rock-salt ZrN (Fm-3m), +1.5% uniaxial strain along [111] | r²SCAN | phonon resistivity ρ_ph perpendicular to c at T = 300 K: 15.12 μΩ·cm | phonon-limited resistivity along the c axis at 300 K: 15.16 μΩ·cm | λ: 0.853 | conduction-electron mean free path at 300 K: 4.656 nm; vs experiment: unstrained ZrN (Fm-3m): electron–phonon coupling constant = 0.67; unstrained ZrN (NaCl type, Fm-3m): resistivity = 13.6 μΩ cm (298 K); unstrained ZrN (fcc, Fm-3m): resistivity = 21 μΩ cm
Sc3NiCu2 (P4/mmm) | r²SCAN | phonon resistivity ρ_ph perpendicular to c at T = 300 K: 18.23 μΩ·cm | phonon-limited resistivity along the c axis at 300 K: 30.95 μΩ·cm | λ: 0.441 | conduction-electron mean free path at 300 K: 4.563 nm
V2RhSi2 (P4/mbm) | r²SCAN | phonon resistivity ρ_ph perpendicular to c at T = 300 K: 74.45 μΩ·cm | phonon-limited resistivity along the c axis at 300 K: 67.48 μΩ·cm | λ: 0.502 | conduction-electron mean free path at 300 K: 3.175 nm
TaNi2Si2 (I4/mmm) | r²SCAN | phonon resistivity ρ_ph perpendicular to c at T = 300 K: 28.80 μΩ·cm | phonon-limited resistivity along the c axis at 300 K: 20.71 μΩ·cm | λ: 0.349 | conduction-electron mean free path at 300 K: 5.879 nm
SrPd2P2 (P4/mmm) | r²SCAN | phonon resistivity ρ_ph perpendicular to c at T = 300 K: 28.34 μΩ·cm | phonon-limited resistivity along the c axis at 300 K: 32.56 μΩ·cm | λ: 1.012 | conduction-electron mean free path at 300 K: 9.018 nm; vs experiment: SrPd2P2 (I4/mmm): electron–phonon coupling constant = 0.42 (single crystal, by McMillan's formula)
ordered Ge0.5Si0.5NbSb (P-4m2) | r²SCAN | phonon resistivity ρ_ph perpendicular to c at T = 300 K: 21.31 μΩ·cm | phonon-limited resistivity along the c axis at 300 K: 30.84 μΩ·cm | λ: 0.104 | conduction-electron mean free path at 300 K: 20.09 nm
α-Ti (P63/mmc), +1% uniaxial strain along [0001] | r²SCAN | phonon resistivity ρ_ph perpendicular to c at T = 300 K: 45.59 μΩ·cm | phonon-limited resistivity along the c axis at 300 K: 43.73 μΩ·cm | λ: 0.523 | conduction-electron mean free path at 300 K: 3.006 nm; vs experiment: unstrained Ti (P63/mmc): resistivity = 45.35 μΩ cm (single crystal, in the basal plane, 273 K); unstrained Ti (hcp, P63/mmc): electron–phonon coupling constant = 0.38; unstrained Ti (hexagonal, P63/mmc): resistivity = 48 μΩ cm (single crystal, along c, 298 K)
Pd3InCu2 (P-3m1) | r²SCAN | phonon resistivity ρ_ph perpendicular to c at T = 300 K: 8.808 μΩ·cm | phonon-limited resistivity along the c axis at 300 K: 8.997 μΩ·cm | λ: 0.262 | conduction-electron mean free path at 300 K: 13.34 nm
InGa2 (R-3m) | PBEsol | phonon resistivity ρ_ph perpendicular to c at T = 300 K: 17.42 μΩ·cm | phonon-limited resistivity along the c axis at 300 K: 11.81 μΩ·cm | λ: 0.906 | conduction-electron mean free path at 300 K: 7.104 nm
SrHfCu4Al2 (P-6m2), on the lattice of CaHfCu4Al2 | PBEsol | phonon resistivity ρ_ph perpendicular to c at T = 300 K: 18.86 μΩ·cm | phonon-limited resistivity along the c axis at 300 K: 95.55 μΩ·cm | λ: 0.315 | conduction-electron mean free path at 300 K: 6.608 nm
YHfIr2 (P4/mmm) | r²SCAN | phonon resistivity ρ_ph perpendicular to c at T = 300 K: 25.83 μΩ·cm | phonon-limited resistivity along the c axis at 300 K: 18.46 μΩ·cm | λ: 0.430 | conduction-electron mean free path at 300 K: 9.048 nm
ordered Zr0.25Ti0.75Ag (P4mm) | r²SCAN | phonon resistivity ρ_ph perpendicular to c at T = 300 K: 20.15 μΩ·cm | phonon-limited resistivity along the c axis at 300 K: 28.66 μΩ·cm | conduction-electron mean free path at 300 K: 7.034 nm
TaTiW6 (P4/mmm) | r²SCAN | phonon resistivity ρ_ph perpendicular to c at T = 300 K: 5.594 μΩ·cm | phonon-limited resistivity along the c axis at 300 K: 5.499 μΩ·cm | λ: 0.223 | conduction-electron mean free path at 300 K: 16.95 nm
Ti3Ni (P4/mmm) | PBEsol | phonon resistivity ρ_ph perpendicular to c at T = 300 K: 42.78 μΩ·cm | phonon-limited resistivity along the c axis at 300 K: 54.56 μΩ·cm | conduction-electron mean free path at 300 K: 2.497 nm
CaTiCu2Ge (I-4m2), cell parameters taken from CaTiIr2Ge | r²SCAN (remark: doubtful) | phonon resistivity ρ_ph perpendicular to c at T = 300 K: 98.94 μΩ·cm | phonon-limited resistivity along the c axis at 300 K: 259.4 μΩ·cm | λ: 0.346 | conduction-electron mean free path at 300 K: 3.299 nm
Hf2CN (P4/nmm) | r²SCAN | phonon resistivity ρ_ph perpendicular to c at T = 300 K: 9.993 μΩ·cm | phonon-limited resistivity along the c axis at 300 K: 34.66 μΩ·cm | λ: 0.377 | conduction-electron mean free path at 300 K: 12.11 nm